First-principles data

At the HSE06 level, iron(II,III) oxide [Imma] shows a mean atomic volume of 10.6 A^3/atom. Measurements on Fe3O4 (Fd-3m) find a volume of 10.50 Å³/atom (diffraction).